1. AlBAs2 in R3m, #160, +2% biaxial strain parallel to (0001): PBEsol0 theoretical minimum direct band gap 1.732 eV
2. Ga4Al3N7 in R3m, #160, using the Sc4Al3N7 cell parameters: GGA-PBEsol theoretical minimum direct band gap 1.361 eV
3. YGeTe3 in P-31m, on the lattice of ScGeTe3: r2SCAN+D3(BJ) theoretical minimum direct band gap 0.968 eV
4. Li6S2Se in I4/mmm, #139: HSE theoretical minimum direct band gap 4.378 eV
5. BaSr3S4 in Cmmm, #65: WC theoretical minimum direct band gap 2.244 eV
6. Mg2Hg4STe5 in P3m1, #156: r2SCAN+rVV10+SOC (remark: doubtful: the gap is so narrow that the bands may be crossed or inverted) theoretical minimum direct band gap 0.097 eV
7. Zr2PbGeS6Se2 in Cm, #8, under an applied pressure of 6 GPa: PBEsol0 theoretical minimum direct band gap 1.755 eV
8. CuGa3As2Te2 in P-4m2, #115, +1% biaxial strain parallel to (110): mBJ theoretical minimum direct band gap 0.625 eV
9. MgCd2Hg2Te5 in I-4m2: GGA-PBEsol theoretical minimum direct band gap 0.253 eV
10. MgZnSe2 in R-3m, #166, -2.4% biaxial strain parallel to (10-10): LDA theoretical minimum direct band gap 0.731 eV
11. GaAlAsSb in Pmm2, at 3 GPa: r2SCAN50 theoretical minimum direct band gap 3.175 eV
12. InGa2Al3Sb6 in P3m1, #156, under an applied pressure of 4 GPa: PBEsol+D3(BJ) theoretical minimum direct band gap 0.414 eV
13. Sc3AlN4 in R-3m, -1% biaxial strain in the (0001) plane: vdW-DF-cx theoretical minimum direct band gap 1.379 eV
14. rhombohedral zinc indium sulfide, +0.5% biaxial strain parallel to (0001): r2SCAN+D3(BJ)-ATM theoretical minimum direct band gap 0.575 eV [measured: unstrained ZnIn2S4 (R3m): band gap = 2.99 eV (single crystal, 91 K, optical absorption)]
15. InGaSTe in Pm, #6, +1% biaxial strain parallel to (001): TASK theoretical minimum direct band gap 1.994 eV
16. Ga3Al4P6Sb in R3m, #160: LDA (remark: doubtful: the gap is so narrow that the bands may be crossed or inverted) theoretical minimum direct band gap 0.111 eV
17. KSnGaF6 in P312, #149: optB88-vdW theoretical minimum direct band gap 4.074 eV
18. RbLi2BiBr3Cl3 in P1, #1: evGW0@r2SCAN theoretical minimum direct band gap 6.057 eV
19. Sr2TaNO3 in Cmcm, #63, -1.2% biaxial strain parallel to (010): HSE theoretical minimum direct band gap 1.922 eV
20. NaY2AgSe4 in P2/m, #10: HSE theoretical minimum direct band gap 2.861 eV
21. AuIrS2 in R-3m, #166: r2SCAN0 theoretical minimum direct band gap 3.453 eV
22. KNaLi2S2 in P4mm, #99: r²SCAN theoretical minimum direct band gap 3.427 eV
23. SrInGeH in P3m1, #156: LDA theoretical minimum direct band gap 0.800 eV
24. Ga3Al3P2Sb4 in P3m1, #156, +1.5% uniaxial deformation along [11-20]: HSE theoretical minimum direct band gap 0.153 eV
25. SrZrPb2O7 in C2: optB88-vdW theoretical minimum direct band gap 0.835 eV
26. CaAgSeCl in R-3m, #166: DD-PBE0 theoretical minimum direct band gap 3.049 eV
27. GaAl2P3 in P3m1, #156, under an applied pressure of 1.5 GPa: WC+SOC theoretical minimum direct band gap 2.098 eV
28. RbMgTlF4 in I4mm, #107, +2.4% biaxial (001) strain at constant perpendicular cell length: PBE0+SOC theoretical minimum direct band gap 5.976 eV
29. Cs5F4I in C2/m, #12: HSE theoretical minimum direct band gap 4.280 eV
30. MgHfN2 in I4_1/amd, #141: SCAN+rVV10 theoretical minimum direct band gap 1.129 eV
31. Sc2InN3 in C2/m: evGW@r2SCAN theoretical minimum direct band gap 2.373 eV
32. Rb2KTlI4 in P2/m: GGA-PBEsol theoretical minimum direct band gap 3.361 eV